Sr2ZnNBi(010) slab in P2_1/m, t_film = 6.3 Å / DFT (r2SCAN) (remark: doubtful) / ionisation energy 3.66 eV
HgZn3Te4(010) slab in Cm, t_film = 10.9 Å / hybrid DFT (HSE06) / ionisation energy 5.60 eV
CaSn2S3 in I4/mmm, (110) surface, 8.6 Å film / r2SCAN+SOC / ionisation energy 3.95 eV
LaAuS2(001) slab in Pmma, t_film = 17.3 Å / DFT (r2SCAN) / ionisation energy 4.57 eV
Pb3Sn2S2Te3 in Cm, (010) surface, 6.5 Å film / HISS+SOC / ionisation energy 4.66 eV
pyrite-type SiN2(110) slab, t_film = 9.4 Å / BEEF-vdW / ionisation energy 5.90 eV
CoAlCl6, Ge_Co center in a sheet, substitution level 1/4 / HISS (remark: doubtful: the run may have ended in a false, metastable or unconverged electronic or spin state) / ionisation energy 8.11 eV
strontium dithionate in R3, free-standing 2D crystal, 2L / r2SCAN+D3(BJ) / ionisation energy 8.31 eV
LaFe2AlO6(100) slab in Imm2, t_film = 8.4 Å / HSE03 / ionisation energy 6.58 eV
VNbO4(001) slab in P2/c, t_film = 10.0 Å / DFT (r2SCAN) / ionisation energy 5.05 eV
Rb2PdSe2(100) slab in Immm, t_film = 7.6 Å / revTPSS / ionisation energy 2.77 eV
EuZnSbF, (100) slab, ~8 Å thick, outermost Sb replaced by Bi / DFT (r2SCAN) / ionisation energy 2.96 eV
KTlCl2(110) slab in Fm-3m, t_film = 10.6 Å / TASK / ionisation energy 6.03 eV
RaMg2S3(010) slab in Immm, t_film = 13.0 Å / HISS / ionisation energy 5.69 eV
CsSnSb(110) slab in C2/m, t_film = 8.4 Å / r2SCAN+SOC / ionisation energy 3.67 eV
K2AgAuS2 in C2/m, (100) surface, 12.1 Å film / DFT (PBEsol) / ionisation energy 4.12 eV
K2TeBr4I2(001) slab in C2/m, t_film = 12.9 Å / GAM / ionisation energy 5.84 eV
TlCO2H(001) slab in Pnna, t_film = 5.8 Å / WC / ionisation energy 6.32 eV
BaAu2P4(100) slab in Fddd, t_film = 4.9 Å / mTASK / ionisation energy 3.50 eV
ferropseudobrookite (iron dititanate), (001) surface, t_film = 10.0 Å / hybrid DFT (HSE06) / ionisation energy 5.14 eV
In3Al2N3P2(010) slab in Cm, t_film = 7.2 Å / hybrid DFT (HSE06) / ionisation energy 5.69 eV
Mo2SSeTe2, free-standing 2D crystal / DFT (LDA) (remark: doubtful) / ionisation energy 5.32 eV
MgZnTe2(110) slab in I-42d, t_film = 11.1 Å / DFT (r2SCAN) / ionisation energy 5.75 eV
FeAsO4 in Pmn21, (100) surface, 8.7 Å film / hybrid DFT (HSE06) (remark: not the ground state) / ionisation energy 8.85 eV
Cs2PbF6(11-20) slab in P-3m1, t_film = 9.6 Å / HSEsol / ionisation energy 9.54 eV
chalcopyrite CdSiSb2(110) slab, t_film = 9.0 Å / DFT (r2SCAN) / ionisation energy 4.88 eV
Y2V2O7(110) slab in C2/m, t_film = 16.0 Å / DFT (PBEsol) / ionisation energy 3.11 eV
TeSe2, S_Se center in a sheet, substitution level 1/24 / hybrid DFT (HSE06) / ionisation energy 5.68 eV
RbMgIrCl6(11-20) slab in P312, t_film = 9.4 Å / hybrid DFT (HSE06) / ionisation energy 7.20 eV
zirconium(IV) sulfide in R-3m, free-standing 2D crystal, 4L / HISS / ionisation energy 7.51 eV [measured: ZrS2 (P-3m1): ionisation energy = 6.9 eV (single crystal, (001) face, photoemission threshold)]
MgHgS2, (010) slab, thickness ≈ 9 Å, indices referred to the ordered cell, Cd substituted for the outermost Hg / vdW-DF3-opt1 / ionisation energy 6.14 eV
Ge6SiC(010) slab in Cm, t_film = 7.5 Å / hybrid DFT (HSE06) / ionisation energy 4.92 eV